[TASK] SbCr₂AlO₆ (space group R3): magnetization M = 0.60 μ_B/atom
[r2SCAN] CoNi5Si3 (space group I-4m2): bulk modulus B0 = 190 GPa
[HSE06] beta-MoSi₂ (space group P6₂22), -0.5% uniaxial deformation along [11-20]: calculated electronic band gap = 0.52 eV
[PBEsol] PtCuPTe₂ (space group Cmc2₁), (100)-plane biaxial strain: +2%: V/N = 21.6 Å3/atom
[HSE06] Zr₂AlO₅ (space group Cmcm) (remark: doubtful: it includes the strain energy of another functional's geometry): formation enthalpy = -3.22 eV/atom
[rev-vdW-DF2] CuSn₂O₃ (space group P4mm), uniaxial [110] strain of +1.5%, laterally clamped: electronic DOS in a window of about ±0.4 eV centered on the Fermi energy = 0.315 states/eV per atom, energy difference ΔE with respect to the unstrained lattice = 1.724 meV per atom, uniaxial stress (tension positive) = 2.615 GPa
[r2SCAN] Y₃GaSe₂ (space group Immm), at 1.5 GPa: V/N = 24.2 Å3/atom
[HSE06] Pb3MgO (space group Pm-3m) (remark: without LO-TO splitting): maximum zone-center phonon frequency (no LO-TO splitting) = 107 cm-1
[HSE06] AuGaS₂ (space group I-42d): formation enthalpy = -0.45 eV/atom
[HSE06] Co₂LiSi (space group Fm-3m): bulk modulus B0 = 198 GPa
[TM] LaScO (space group P4/nmm), on the lattice of LaAlO: electronic DOS in a window of about ±0.2 eV centered on the Fermi energy = 1.181 states/eV per atom
[PBEsol] Ta₂VSiC₄ (space group P3m1): V/N = 12.4 Å3/atom
[r2SCAN] BaSiP2O8 (space group C2/m), -1.6% biaxial strain in the (001) plane: energy difference ΔE with respect to the unstrained lattice = 6.314 meV per atom, mean in-plane normal stress in the tension-positive convention = -4.703 GPa
[rev-vdW-DF2] Hf₃TaS₂Se₄Te₂ (space group P3m1): calculated electronic band gap = 0.00 eV
[PBEsol] Cs4PtO4 (space group C2/m), -1.5% biaxial strain in the (001) plane: electronic DOS in a window of about ±0.2 eV centered on the Fermi energy = 1.188 states/eV per atom, energy difference ΔE with respect to the unstrained lattice = 2.414 meV per atom, mean in-plane normal stress in the tension-positive convention = -1.101 GPa
[HSE06] TaV2Mo3 (space group I4/mmm), on the lattice of TaNb2Mo3: calculated electronic band gap = 0.00 eV
[PBEsol] Sr₂ScNbO₆ (space group P4/mcc): relative energy E_rel (reference: I4/m ordering) = 20.69 meV per atom
[r²SCAN+SOC] Sc₃Cu₂Li (space group P4/mmm): formation enthalpy = -0.13 eV/atom
[PBEsol] CaZnCdSeO6 (space group R3) (remark: doubtful: the cells may differ in a second way, such as a distortion that only some of them made, so their differences needn't come from the stated change): V/N = 11.6 Å3/atom
[LDA] C12H6Se6 (space group C2/c), at 8 GPa: V/N = 10.8 Å3/atom; vs lab value: C12H6Se6 (C2/c) at ambient pressure: volume 16.01 Å³/atom (295 K, diffraction)
[HSE06] Ti₂C (space group P-3m1): formation enthalpy = -0.75 eV/atom
[PBEsol+DMFT] Ti₅Al₃ (space group I4/mcm), using the Zr₅Al₃ cell parameters: maximum PM-phase persistent d-shell moment = 0.537 μ_B, largest instantaneous d-shell moment m_inst = 1.734 μ_B, quasiparticle mass enhancement = 1.479
[r2SCAN] PbCd₄Te₅ (space group R3m): lattice constant a = 4.655 Å, c-axis lattice parameter = 59.91 Å, density = 5.737 g/cc, average nearest-neighbor distance ⟨dNN⟩ = 2.867 Å
[HSE06] Ru₆Cd₅P (space group Immm), at 20 GPa: electronic DOS in a window of about ±0.4 eV centered on the Fermi energy = 0.489 states/eV per atom, spin polarisation in the vicinity of the Fermi level = -28.83 %, highest spin moment of any atom = 1.324 μ_B
[HSE06+D3] SbAlBr6 (space group C2/m): density = 3.505 g/cc, average nearest-neighbor distance ⟨dNN⟩ = 2.371 Å, lattice constant a = 15.04 Å, unit cell dimension b = 12.44 Å, c-axis lattice parameter = 6.894 Å, lattice parameter β (conventional cell) = 112.6 °
[r²SCAN+rVV10] CoNi₄ (space group I4/mmm): V/N = 10.4 Å3/atom
[PBEsol] YCuS₂ (space group C2/m): aggregate shear-wave velocity VS = 2.732 km s⁻¹, Debye temperature from elastic wave velocities = 336.1 K
[HSE06] ZnS (space group P6₃mc): calculated lowest direct band-gap energy E_dir = 3.402 eV; vs lab value: ZnS (zincblende, F-43m): band gap 3.66 eV (300 K)
[PBEsol] MnPt7 (space group I4/mmm), +1.5% uniaxial strain along [110]: electronic DOS in a window of about ±0.2 eV centered on the Fermi energy = 1.140 states/eV per atom, spin polarisation in the vicinity of the Fermi level = 23.27 %, highest spin moment of any atom = 3.641 μ_B, energy difference ΔE with respect to the unstrained lattice = 2.428 meV per atom, uniaxial stress (tension positive) = 3.471 GPa
[PBEsol] ScPd₅As (space group P4/mmm): electronic DOS in a window of about ±0.2 eV centered on the Fermi energy = 0.228 states/eV per atom, shear modulus (VRH average) = 66.98 GPa, isotropic Young's modulus in the Voigt–Reuss–Hill (VRH) scheme = 177.6 GPa, elastic tensor component C11 = 240.6 GPa, elastic tensor component C12 = 141.8 GPa, elastic tensor component C13 = 128.6 GPa
[MS2] MgGeSbAs (space group Ama2), C2-type order, 58% pairs of dissimilar atoms (remark: doubtful: it includes the strain energy of another functional's geometry): relative energy E_rel (reference: I212121 ordering) = 62.33 meV per atom
[r²SCAN+SOC] Ta₅Pt (space group C2/m): electronic DOS in a window of about ±0.2 eV centered on the Fermi energy = 0.604 states/eV per atom